Computed values

YScGaN3 (Imm2), +3% biaxial strain parallel to (001) | MACE-MPA-0+D3(BJ) (machine-learned potential) | ΔE vs. the undeformed cell: 23.88 meV/atom | mean biaxial stress (tension positive): 10.44 GPa
rock-salt HfN, -1.2% biaxial strain parallel to (001) | DFT (PBEsol) | mean atomic volume: 11.1 Å³ per atom; vs lab value: unstrained HfN (Fm-3m): volume = 11.53 Å³/atom (diffraction)
CdBe3SSe3 (R3m) | DFT (PBEsol) | formation energy per atom: -0.71 eV atom⁻¹
Ruddlesden-Popper Sr2TiO4 | r2SCAN meta-GGA | mean atomic volume: 13.6 Å³ per atom; vs lab value: volume = 13.58 Å³/atom (diffraction)
rock-salt LiBr (Fm-3m) | PBE+D3(BJ) | calculated lowest direct band-gap energy E_dir: 5.231 eV; vs lab value: band gap = 7.6 eV (NaCl structure)
Pb2TiSnO6 (Amm2) | WC | calculated lowest direct band-gap energy E_dir: 2.186 eV
Al5P4Bi (I-4) | DFT (PBEsol) | c13: 57.63 GPa | c33: 112.7 GPa | c44: 52.32 GPa
Ag2O3 (Fdd2), [001] axis strained uniaxially by +2.4% | PET-OMat-S+D3(BJ) (machine-learned potential) | mean atomic volume: 12.7 Å³ per atom; vs lab value: unstrained Ag2O3 (Fdd2): volume = 12.36 Å³/atom (diffraction)
AgCuBr2 (R-3m), cell parameters taken from AgCuCl2 | DFT (PBEsol) (remark: doubtful) | hole effective mass (harmonic mean over directions): 0.407 m₀
WO3 (Pm-3m), -1% biaxial strain in the (001) plane | DFT (PBE) (remark: without LO-TO splitting) | maximum zone-center phonon frequency (no LO-TO splitting): 602 1/cm
GeSi2N4 (Imma), -0.8% biaxial strain in the (001) plane | DFT (PBE) (remark: without LO-TO splitting) | maximum zone-center phonon frequency (no LO-TO splitting): 895 1/cm
CaMgH4 (P2_1/m), -0.75% biaxial strain parallel to (010) | HSE06@PBE | calculated E_gap: 3.36 eV
eta-AuSn4 (Ccce), under biaxial strain of +1.6% in the (010) plane, other dimensions fixed | DFT (PBE) (remark: doubtful) | ΔE vs. the undeformed cell: 3.942 meV/atom
β-Ge3N4 (P6_3/m) | DFT (PBEsol) | mean atomic volume: 12.4 Å³ per atom
AgCuAu2Sn2 (Immm), +1% biaxial strain in the (010) plane | DFT (PBE) | cell length a: 4.068 Å | length of lattice vector b: 4.219 Å | unit-cell parameter c: 13.98 Å | volumetric mass density: 11.11 g/cm³ | nearest-neighbor distance averaged over all atoms: 2.796 Å | d_min(Sn–first shell): 2.808 Å
Ti2Si3C5 (R3m) | DFT (PBEsol) | average electron effective mass: 0.96 m₀